Simulation summary

GLLB-SC predicts that ordered LiTa<sub>0.5</sub>Nb<sub>0.5</sub>O<sub>3</sub> in R3 has a calculated electronic band gap of 6.05 eV. DFT-LDA gives a sheet of TaWMoS6 in Cm (2 layers) a calculated electronic band gap of 0.00 eV. As measured, Al0.5In0.5P (alloy, F-43m) has a smallest direct gap of 2.69 eV (film, 5 K). PW91 predicts that the (11-20) surface of CuPt-ordered InAlP2 in R3m (8.0 Å film) has a calculated electronic band gap of 1.46 eV. DFT-LDA gives a sheet of AlCl3 in C2/m (2 layers) a calculated electronic band gap of 5.34 eV. DFT-LDA predicts that AlO<sub>3</sub>Y in R-3c has a calculated electronic band gap of 5.04 eV. In experiments on bulk O3SnZn (R-3), the band gap is 3.7 eV (powder, optical absorption). DFT-LDA gives the (0001) facet of ilmenite-type O<sub>3</sub>SnZn (19.1 Å film) a calculated electronic band gap of 1.51 eV. WC gives WAl4 in I4/m a calculated electronic band gap of 0.00 eV. PBE+D3(BJ) gives MoReS<sub>7</sub>SeW<sub>2</sub> in Pm a calculated electronic band gap of 0.00 eV. r2SCAN+rVV10 gives ordered In<sub>0.5</sub>Al<sub>0.5</sub>P<sub>0.5</sub>As<sub>0.5</sub> in R3m a calculated electronic band gap of 1.25 eV. PBE+D3(BJ) gives ordered In<sub>2</sub>Si<sub>1.5</sub>Ge<sub>0.5</sub>O<sub>7</sub> in R-3m a calculated electronic band gap of 1.59 eV. DFT (PBEsol) predicts that the (11-20) surface of Ga2AlAs3 in P3m1 (4.0 Å film) has a calculated electronic band gap of 1.63 eV. In experiments on bulk CsI (CsCl type, Pm-3m), the band gap is 6.1 eV. DFT (PBEsol) predicts that the (001) surface of CsI in Fm-3m (3.8 Å film) has a calculated electronic band gap of 3.93 eV.